First-principles data

galena (lead sulfide) (Fm-3m) by DFT-PBE => B_0 53 GPa; vs experimental value: bulk modulus = 52.9 GPa
ZnCuO2 (P-6m2) by DFT-PBE (remark: doubtful) => net spin moment 0.05 μ_B/atom
Al5PtW2 (P4/mmm) by AM05 => calculated band-gap energy 0.00 eV
ReMo2TiS8 (P3m1), +2% (0001) biaxial strain by PBE+D3(BJ) => ε_zz (z normal to the (0001) plane) -0.601 %
germanium dichloride (P-3m1) by LDA+U => volume 23.8 Å³ per atom
Mo2WTaSe8 (Pmm2), +1% (010) biaxial strain by PBE+D3(BJ) => unit cell dimension a 3.351 angstrom, b 12.58 angstrom, c 5.811 angstrom, ρ 8.056 g/cm3, average distance from each atom to its closest neighbor 2.547 angstrom, distance from tungsten to the closest atom in its first coordination shell 2.542 angstrom
Pb4ZnSSe4 (I4mm) by rev-vdW-DF2 => calculated smallest valence-to-conduction band gap at the same k-point 0.726 eV
VHfO4 (R-3m) by DFT-PBE => electronic density of states near the Fermi level (within about 0.2 eV) 0.476 states/eV per atom, spin polarization near E_F 100 %, highest spin magnetic moment among all atomic sites 1.094 μ_B
Ge2SnZrO6 (Fm-3m) by r²SCAN+rVV10 => calculated smallest valence-to-conduction band gap at the same k-point 1.889 eV
Zn4S3Te (Cm), at 4 GPa by GLLB-SC => calculated smallest valence-to-conduction band gap at the same k-point 1.779 eV
GeBi2Te4, sheet by revPBE (remark: doubtful) => electron affinity χ 4.25 eV
Zr3Mo2AlN6 (P3m1), -1.5% uniaxial strain along [0001] by PET-OMAD-S (machine-learned potential) => volume 10.6 Å³ per atom
ordered Si0.5Sn0.5 (Pm-3m) by DFT (LDA) => ρ 6.003 g/cm3, average distance from each atom to its closest neighbor 2.977 angstrom, unit cell dimension a 3.437 angstrom, shortest interatomic distance involving Sn 2.977 angstrom
SnRb2O2 (P2_12_12_1), -0.5% (001) biaxial strain by DFT-PBE => unit cell dimension a 5.866 angstrom, b 7.609 angstrom, c 11.50 angstrom, ρ 4.163 g/cm3, average distance from each atom to its closest neighbor 2.377 angstrom, distance from tin to the closest atom in its first coordination shell 2.029 angstrom; vs experimental value: SnRb2O2 (P212121): a = 5.761, b = 7.493, c = 11.167 Å (diffraction, on the paper's own axes)
SnGe2 (C2/m), +3% biaxial strain in the (001) plane by PBE+D3 => volume 29.0 Å³ per atom
germanium monosulfide, 2D form, same cell size and shape as GeSe by HSE06@PBE => ionization energy 5.43 eV